Computed values

Ag<sub>2</sub>HgSiS<sub>2</sub>Se<sub>2</sub> (C2) / rev-vdW-DF2 / mean electron mass: 0.18 electron masses
Rb<sub>4</sub>SSe (P4/mmm) / DFT (r2SCAN) / lattice constant a: 5.589 Å / lattice constant c: 7.920 Å / density: 3.040 g/cm³ / mean distance to the nearest neighbour: 3.404 Å
Y<sub>3</sub>AlN (Pm-3m) / PET-OMAD-S (machine-learned potential) / energy of formation: -1.02 eV per atom
Mg<sub>2</sub>Zn<sub>3</sub>CdO<sub>6</sub> (P1) / DFT (PBEsol) / energy of formation: -1.77 eV per atom
Si<sub>4</sub>GeSn<sub>3</sub> (Cm), under uniaxial strain of -1% in the [100] direction / PBEsol+SOC / density of states within about 0.2 eV of the Fermi level: 0.043 states/eV per atom
Ga<sub>5</sub>Al<sub>3</sub>Sb<sub>2</sub>As<sub>6</sub> (Amm2) / DFT (r2SCAN) (remark: doubtful) / hole mass (harmonic mean over directions): 0.163 m_e
ZrPd<sub>3</sub>B (Pm-3m) / MACE-MPA-0 (machine-learned potential) (remark: without LO-TO splitting) / top optical phonon: 473 cm⁻¹
Cu<sub>3</sub>TaS<sub>3</sub>Se (R3m), in the Cu<sub>3</sub>VS<sub>3</sub>Se lattice / GW (G0W0@r2SCAN) / calculated band gap: 2.63 eV
SrCa<sub>2</sub>PbSe<sub>4</sub> (P2/m) / r2SCAN-L / hole mass (harmonic mean over directions): 0.774 m_e
ZrCu<sub>2</sub>Ni<sub>2</sub>Ga (Imm2), biaxial ε<sub>∥</sub> = +1%, (001) plane / HSE12 / density of states within about 0.2 eV of the Fermi level: 0.460 states/eV per atom / energy relative to the unstrained cell: 1.792 meV/atom / mean in-plane stress, positive in tension: 1.970 GPa
magnesium telluride (F-43m) / hybrid DFT (HSE06) / calculated band gap: 3.25 eV [experiment: band gap 3.6 eV]
Y<sub>6</sub>LuScO<sub>2</sub> (Fm-3m) / LAK / energy of formation: -1.16 eV per atom
rock-salt baria, biaxial ε<sub>∥</sub> = +0.5%, (110) plane / DFT-LDA / volume: 20.5 Å³ per atom
MoSbF<sub>6</sub> (R-3) / PBEsol0 (remark: doubtful: it relaxed to a cell whose proportions differ from the given one's by over 8%; without LO-TO splitting) / top optical phonon: 599 cm⁻¹
La5YAu4Li2 (I4mm) / hybrid DFT (HSE06) / energy of formation: -0.53 eV per atom
Ga<sub>2</sub>Al<sub>2</sub>BAs<sub>5</sub> (R3m) / hybrid DFT (HSE06) (remark: doubtful: it includes the strain energy of another functional's geometry) / energy of formation: -0.32 eV per atom